PdNi5, (100) film, about 8 Å thick ({110} on the underlying cubic axes), with Mn for the outermost Ni
functional: r2SCAN
magnetic moment: 1.82 μ_B/atom

orthorhombic HfVO4 in Cmmm, (100) face, 6.5 Å thick film
functional: PBEsol
electron affinity: 5.78 eV

rhombohedral ordered Sc0.5Al0.5N in R-3m, (11-20) face, 4.6 Å thick film
functional: MACE-MPA-0+D3(BJ) (machine-learned potential)
surface energy γ: 3.17 J/m2

monoclinic NbOI2 in C2, two-dimensional (2D) nanosheet, 3 ML
functional: HSE06@PBE
calculated band gap: 1.67 eV
experiment: NbOI2 (C2): optical gap 1.74 eV (nanostructure, 100 nm, optical absorption)

monoclinic ordered PbSi1.5Ge2.5 in C2
functional: PET-OMat-S (machine-learned potential)
shear modulus (VRH average): 33.56 GPa
modulus of elasticity (Hill average): 83.26 GPa
highest Γ-point phonon frequency of the simulation cell: 362.5 cm⁻¹

tetragonal Ti4O5 in I4/m, (100) face, 10.0 Å thick film
functional: PBE
calculated band gap: 0.00 eV

L12 AgAu3
functional: PBE
crystallographic density Dx: 16.09 g/cm^3
average nearest-neighbor distance ⟨dNN⟩: 2.943 angstrom
a: 4.163 angstrom
mean nearest-neighbour (NN) distance of gold for a coordination number of 12: 2.943 angstrom
mean nearest-neighbour (NN) distance of silver for a coordination number of 12: 2.943 angstrom

rhombohedral SnBiSbTe4 in R3m
functional: optB88-vdW
remark: doubtful: the gap is so narrow that the bands may be inverted
hole effective mass mh* harmonically averaged over directions: 0.066 mₑ

rhombohedral Sb2Se2Te in R-3m, point defect Bi_Te, substituted fraction x = 1/7
functional: PET-OMat-S+D3(BJ) (machine-learned potential)
substitution energy: 1.14 eV

cubic ordered In0.75Ga0.25Sb in P-43m
functional: PET-MAD-S 1.6 (machine-learned potential)
cell volume per atom: 33.4 Å³ per atom

tetragonal NbH in I4/mmm
functional: PBE
electronic density of states near the Fermi level (within about 0.2 eV): 0.530 states/eV per atom
Fermi-surface average of vF: 4.762 10⁵ m/s

CoCu3 in C2/c
functional: r2SCAN
remark: doubtful: it includes the strain energy of another functional's geometry
ΔEf: 0.11 eV atom⁻¹

GeSiO4 in P2/c, (001) surface, 4.7 Å film
functional: PBEsol
electron affinity: 3.64 eV

BaCl2, (110) thin film, t ≈ 10 Å, outermost Ba atoms replaced with Ca
functional: PBE
electron affinity: 2.18 eV

trigonal InGa2SbAs2 in P3m1
functional: LDA
remark: doubtful
electronic density of states near the Fermi level (within about 0.2 eV): 0.030 states/eV per atom

HfNi2Si2 in I4/mmm, (100) surface, 3.8 Å film
functional: RPBE
work function φ: 4.30 eV